rutile SnO2 (P42/mnm), -4.5% biaxial strain in the (001) plane by HSE06@PBE → calculated smallest direct gap 3.203 eV [experimental value: unstrained SnO2 (P42/mnm): band gap 3.5 eV (approximate)]
intermetallic Mo₂PtCu (P4mm, #99) by DFT-PBEsol (remark: without LO-TO splitting) → top optical phonon 243 cm⁻¹
AlB2-type ZrB₂ (P6/mmm, #191) by DFT-PBEsol → elastic Debye temperature 946.6 K [experimental value: Debye temperature 585 K (calorimetric, low temperature, acoustic modes only convention, low-temperature heat capacity)]
SiSn (P6̄m2, #187) by DFT-PBEsol → bulk modulus 61 GPa
intermetallic Ag₂In₃ (P3̄m1, #164) by DFT-PBEsol → energy of formation 0.00 eV per atom
tetragonal PdO (P4₂/mmc, #131), external pressure of 15 GPa by DFT-PBEsol → volume 11.4 Å³ per atom [experimental value: PdO (P42/mmc) at ambient pressure: volume 12.23 Å³/atom (diffraction)]
indium aluminum arsenide (InAl₂As₃) (I4̄m2, #119) by DFT-PBE → volume 25.4 Å³ per atom
sodium magnesium arsenide (NaMgAs) (P4/nmm, #129) by TASK → calculated band gap 3.04 eV
YAlNAs (P3m1) by DFT-PBEsol (remark: without LO-TO splitting) → top optical phonon 646 cm⁻¹
HT-LiCoO₂, external pressure of 3 GPa by PBE+U → volume 8.1 Å³ per atom [experimental value: LiCoO2 (R-3m) at ambient pressure: volume 8.06 Å³/atom (diffraction)]
WMoC (P3m1) by DFT-PBEsol → elastic constant C13 232.5 GPa, elastic constant C33 531.9 GPa, elastic constant C44 160.0 GPa, Drude plasma energy (mean over directions) 6.750 eV, Drude plasma energy (in the basal plane) 6.197 eV, Drude plasma energy (along c) 7.738 eV
NbSiC (P4/nmm, #129) by r2SCAN+SOC → volume 11.9 Å³ per atom